Computed values

At the DFT-r2SCAN level, the (110) surface of Sr2In3Bi2 (space group C2/m) (4.7 Å film) shows a vacuum work function of 3.16 eV.

According to DFT-PBEsol, IrCo2Pt (space group R-3m) has an electronic density of states near the Fermi level (within about 0.2 eV) of 1.418 states/eV per atom, an average Fermi velocity of 3.145 10⁵ m/s, a spin polarisation in the vicinity of the Fermi level of -16.06 % and a highest spin moment of any atom of 1.702 Bohr magnetons.

At the DFT-PBEsol level, a neutral Cr-on-Sb antisite (CrSb) in CrMnSb2O8 (space group No. 65) (24-site supercell) (remark: not the ground state; doubtful: the moment doesn't fit the electron count, so bands are partly filled on this k-mesh) shows an electronic density of states near the Fermi level (within about 0.4 eV) of 0.302 states/eV per atom, a spin polarisation in the vicinity of the Fermi level of 67.86 %, a total magnetization of the cell of 14.76 Bohr magnetons and a highest spin moment of any atom of 2.922 Bohr magnetons.

At the DFT-r2SCAN level, a neutral O monovacancy (VO) (site 3 of 3) in BaCrSeO6 (space group No. 5) (27-site supercell) shows a total magnetization of the cell of 4.001 Bohr magnetons and a highest spin moment of any atom of 1.979 Bohr magnetons.

At the DFT-r2SCAN level, CaAuAs (space group P-6m2) shows a volume per atom of 22.7 A^3/atom.

When undoped NiO (R-3m) is measured, the band gap is 4.0 eV (powder, O K-edge x-ray emission and absorption). According to DFT-HSE06, a Ge atom occupying an O lattice site (GeO) in nickel oxide (space group No. 166) (1 of 32 replaced) (remark: doubtful) has a computed largest eigenvalue gap in the neighborhood of the Fermi level of 1.591 eV and a computed gap between the highest occupied and lowest unoccupied levels of 1.591 eV.

According to HISS+SOC, a (001)-oriented Sc2Zr2N3 surface (space group No. 12) (10.9-Å-thick slab) has a vacuum work function of 3.50 eV.

At the DFT-HSE06 level, MgSc2Au4Al (space group No. 166) shows an electronic density of states near the Fermi level (within about 0.4 eV) of 0.373 states/eV per atom.

At the SevenNet-l3i5 (machine-learned potential) level, the (001) surface of Pt2Ni5 (space group C2/m) (5.7 Å film) shows a surface energy σ of 2.54 J/m^2.

According to DFT-HSE06, CaMg5Zn2 (space group No. 71) has an electronic density of states near the Fermi level (within about 0.4 eV) of 0.349 states/eV per atom.

At the DFT-PBEsol level, a neutral Se monovacancy (VSe) (next to 2 Hf and 1 Zr) in a sheet of Hf2ZrSe6 (27-site supercell) shows a vacuum work function of 4.89 eV.

According to DFT-r2SCAN, the (110) surface of NaAgC2 (space group P4/mmm) (10.5 Å film) has a computed Eg of 1.78 eV.